Simulation summary

Q: What does r2SCAN give for the (10-10) surface plane of hexagonal YNi6Ge4 (space group P-6m2) (non-spin-polarized)?
A: The γ_surf is 1.6 J m-2.

Task: estimate the a hydrogen-like model (on r2SCAN's band mass) result for As on Si's site in open-framework Si (Si24) (space group Cmcm) (remark: a hydrogen-like estimate).
Answer: arsenic donor binding energy 0.03 eV and energy separation between the deepest defect level and the nearest band edge 0.03 eV

Q: What does r2SCAN give for W8Cr (space group I4/mmm)?
A: The E_f is 0.1 eV per atom.

Task: estimate the r2SCAN result for the (100) surface plane of tetragonal LuAg16In7B8S32 (space group I-4) (remark: perhaps lowered by a distortion).
Answer: γ_surf 0.7 J m-2

Task: estimate the PBEsol result for the (110) surface plane of tetragonal TaNb2O6 (space group P42/mnm).
Answer: γ_surf 1.1 J m-2

Q: What does r2SCAN give for orthorhombic Ba2AlSi (space group Amm2)?
A: The mass density is 3.94 g/cm³, the formation energy ΔE_cp relative to the most competing phases is 34 meV atom⁻¹, the E_coh is 3.48 eV per atom and the density of states at the Fermi level is 0.36 per eV per atom.

Q: What does r2SCAN+rVV10 give for the (201) surface of InSn3Bi (space group P21/m)?
A: The WF is 4.2 eV.

Q: What does r2SCAN give for orthorhombic LaNi3Rh2 (space group Cmmm)?
A: The K_0 is 169 GPa.

Task: estimate the r2SCAN result for monoclinic Y5UN6 (space group C2/m).
Answer: K_0 175 GPa

Q: What does HSE06 give for orthorhombic Sc23InAl40O96 (space group C222)?
A: The calculated VBM–CBM gap is 5.8 eV.

Task: estimate the HSE06 result for rhombohedral Bi2GeTe4 (space group R-3m).
Answer: calculated VBM–CBM gap 0.8 eV
In the lab, it shows an optical gap of 0.23 eV (298 K).

Q: What does r2SCAN give for the (111) surface of ZnGa3 (space group Pm-3m)?
A: The ΔE_ads of undissociated NH3 at the r²SCAN level is -0.35 eV.

Q: What does r2SCAN give for the (11-20) surface plane of hexagonal NdP3O9·3H2O (space group P-6) (remark: perhaps lowered by a distortion)?
A: The γ_surf is 0.5 J m-2.

Task: estimate the r2SCAN result for the (10-11) surface of LaMgAl4 (space group P6/mmm).
Answer: WF 3.6 eV

Task: estimate the r2SCAN+rVV10 result for chalcopyrite MgSnSb2.
Answer: mass density 4.68 g/cm³, formation energy ΔE_cp relative to the most competing phases 22 meV atom⁻¹ and E_coh 2.91 eV per atom

Q: What does HSE06 give for orthorhombic Bi4O4Se3 (space group Amm2)?
A: The calculated minimum direct energy gap is 1.63 eV.

Task: estimate the an estimate of Ce³⁺'s light (PBEsol ΔSCF and a learned potential's force constants, scaled to measurement) result for orthorhombic SrY2O4 (strontium yttrium oxide) (space group Pnma).
Answer: estimated Ce³⁺ 5d→4f emission energy 2.34 eV

Q: What does HSE06 give for Ba3As4 (space group Fdd2)?
A: The calculated minimum direct energy gap is 1.01 eV and the calculated band gap with SOC is 1.00 eV.

Task: estimate the HSE06 result for brownmillerite dicalcium aluminate.
Answer: calculated VBM–CBM gap 5.3 eV

Q: What does r2SCAN+rVV10 give for hexagonal InMo3Te3 (space group P63/m)?
A: The surface energy of the most stable facet and termination is 0.18 J m-2.

Task: estimate the r2SCAN, with a core hole result for tetragonal Al2IrO6 (space group P42/mnm) (element: Ir).
Answer: average Ir 4f7/2 binding energy (core-hole method) 62.10 eV and site-to-site spread in Ir 4f7/2 binding energy (max − min) 0.00 eV

Q: What does r2SCAN give for the (10-11) surface plane of hexagonal SrGa2 (strontium digallide) (space group P6/mmm)?
A: The ΔE_ads of undissociated N2 at the r²SCAN level is -0.22 eV.

Task: estimate the r2SCAN+rVV10 result for BiRuSe (space group P21/c).
Answer: elongation of the Wulff shape 1.03, equilibrium crystal shape (ECS) flatness 1.03, area fraction of the dominant facet family in the Wulff shape 19 %, area-averaged γ of the equilibrium crystal shape (ECS) 1.26 J m-2, 5 nm particle formation energy -0.107 eV per atom and sphericity (Wulff construction) 0.94

Q: What does r2SCAN+rVV10 give for the (112) surface plane of tetragonal Sn3Si (space group P-4m2)?
A: The γ_surf is 0.9 J m-2.

Task: estimate the r2SCAN result for orthorhombic PbTeO4 (lead tellurate) (space group Pbcn).
Answer: V/N 16 Å³/atom

Q: What does r2SCAN+rVV10 give for the (110) surface plane of ZnTe (zinc telluride)?
A: The electron affinity χ from a semilocal functional is 3.38 eV and the ionisation potential from a semi-local functional is 5.32 eV.
Experimentally, the (110) surface of ZnTe (F-43m) has an ionisation energy of 5.76 eV ((110) face). Experimentally, ZnTe (cubic, F-43m) has an electron affinity of 3.53 eV (298 K).

Q: What does r2SCAN+U+rVV10 give for the (10-1) surface plane of monoclinic CuMn2O5 (space group C2/c)?
A: The E_vac − E_VBM is 6.8 eV.

Q: What does HSE06 give for orthorhombic MgZnO2 (space group Pmc21)?
A: The calculated VBM–CBM gap is 3.9 eV.
Experimentally, MgZnO2 (alloy, P63mc) has a band gap of 4.5 eV (film).

Q: What does r2SCAN give for rhombohedral Sr3Co2O6 (space group R-3c)?
A: The K_0 is 133 GPa.

Task: estimate the r2SCAN, against HSE06's band edges result for Sr on Zr's site in PbZrO3 (space group Pbam).
Answer: acceptor ionisation energy (E_A − E_V) 0.84 eV, energy separation between the deepest defect level and the nearest band edge 0.84 eV, defect luminescence band maximum 1.30 eV and classical energy barrier to non-radiative capture at the defect 0.28 eV

Q: What does r2SCAN give for cubic Ni2Zn3Ge (space group Fd-3m)?
A: The elastic shear modulus is 55 GPa and the elastic modulus is 145 GPa.

Task: estimate the r2SCAN result for cubic V6GeSi (space group Pm-3) (non-spin-polarized).
Answer: E_f -0.4 eV per atom